First-principles data

chromium thiophosphate in #12, two-dimensional crystal, 2-layer | HSE03 | calculated E_gap: 1.8 eV; vs experimental value: bulk CrPS4 (C2/m): optical gap 1.4 eV (optical absorption edge)
(001)-oriented α-cesium perrhenate surface in #141, 11.0 Å slab | HSE06@PBE | calculated E_gap: 5.9 eV
GeCSi6O16 in P-4 | r²SCAN+rVV10 | calculated E_gap: 6.0 eV
(11-20)-oriented BiNaTe2 surface in #160, 5.2 Å slab | PBE0@PBE | calculated E_gap: 2.2 eV
BiSbTe3 in #160, two-dimensional crystal, 3-layer | DFT-HSE06 | calculated E_gap: 0.6 eV
B3AlN4 in P3m1, (11-20) surface, 6.7 Å film | HSE06@PBE | calculated E_gap: 3.5 eV
ordered Sn0.2Ge0.8S0.2Te0.8 in #160 | DFT-HSE06 | calculated E_gap: 0.7 eV
(010)-oriented Cd3SeTe2 surface in #44, 20.6 Å slab | DFT-PBE | calculated E_gap: 0.9 eV
AgScP2S6 in #163 | DFT-HSE06 | calculated E_gap: 2.9 eV
(11-20)-oriented Cd2PI surface in #156, 8.7 Å slab | DFT-PBEsol | calculated E_gap: 1.3 eV
InSbSeTe2 in #44 | DFT-PBE | calculated E_gap: 0.0 eV
platinum disulfide in #164, two-dimensional crystal, 3-layer | DFT-HSE06 | calculated E_gap: 1.1 eV; vs experimental value: PtS2 (1T layered, P-3m1): band gap 1.03 eV (few layers, film, 3.8 nm, 77 K, STS)
(100)-oriented CrB-type scandium monosilicide surface in #63, 7.9 Å slab | optB88-vdW | calculated E_gap: 0.0 eV; vs experimental value: bulk ScSi (Cmcm): band gap 0 eV (metallic, no gap)
Sn2SbCl in R-3m | DFT-HSE06 (remark: doubtful: the step to a band edge, which was taken from another method's bands, may not hold here) | calculated E_gap: 0.0 eV
Cd2ZnS2Se in Imm2, (010) surface, 8.3 Å film | HSE06@PBE | calculated E_gap: 2.3 eV
ordered In0.5Ga0.5Se in #156, two-dimensional crystal, 1 monolayer | PBE+D3 | calculated E_gap: 1.4 eV
rock-salt strontium oxide in #225 | DFT-PBEsol | calculated E_gap: 3.2 eV; vs experimental value: band gap 5.8 eV
(11-20)-oriented ordered In0.5Al0.5N surface in #160, 5.0 Å slab | HSE06@PBE | calculated E_gap: 1.6 eV; vs experimental value: In0.5Al0.5N (alloy, wurtzite, P63mc): optical gap 2.56 eV (film, sputtered on sapphire, degenerate n-type 10^20-10^21 cm-3, Burstein-Moss shifted)
ordered MgS0.5Se0.5 in #160 | HSE06@PBE | calculated E_gap: 3.8 eV
(010)-oriented Ga2InP2As surface in #8, 6.0 Å slab | vdW-DF | calculated E_gap: 0.6 eV
t-zirconia | revPBE | calculated E_gap: 4.1 eV; vs experimental value: band gap 5.8 eV (tetragonal)
(11-20)-oriented AlYScN3 surface in #156, 9.5 Å slab | DFT-PBEsol | calculated E_gap: 0.9 eV
Al6Co, film with its surfaces parallel to the (100) planes, around 9 Å thick, {310} surface in the parent cubic setting, substitutional Fe on the outermost Al sites | r²SCAN+rVV10 (remark: doubtful) | calculated E_gap: 0.0 eV
(110)-oriented tetragonal silver gallium sulfide surface, 6.0 Å slab | HSE06@PBE | calculated E_gap: 2.8 eV; vs experimental value: bulk AgGaS2 (I-42d): band gap 2.73 eV (direct)